With r²SCAN+U, we obtain for Pb₂NiF₆ [#139] an atomic volume of 14 Å³ per atom.
With r²SCAN+rVV10, we obtain for K2PdSiTe4 [I4/mcm] an atomic volume of 31 Å³ per atom.
Calculations on 413 MAX phase AlTi₄N₃ with DFT (r2SCAN) yield an atomic volume of 11 Å³ per atom. In experiments on AlTi4N3 (P63/mmc), the volume is 11.33 Å³/atom (diffraction).
With r²SCAN+rVV10, we obtain for MnTa₃S₆ [#182] an atomic volume of 18 Å³ per atom.
With DFT (r2SCAN), we obtain for Ni₃Ru₂Al₆ [#139] an atomic volume of 13 Å³ per atom.
Calculations on Rb₃NbTeS₃ [#62] with r²SCAN+rVV10 yield an atomic volume of 34 Å³ per atom.
Calculations on Ag₂In₈As₇Te₃ [#8] with DFT (r2SCAN) yield an atomic volume of 30 Å³ per atom.
Calculations on Ta₂Nb₃C₄ [#12] with DFT (r2SCAN) yield an atomic volume of 12 Å³ per atom.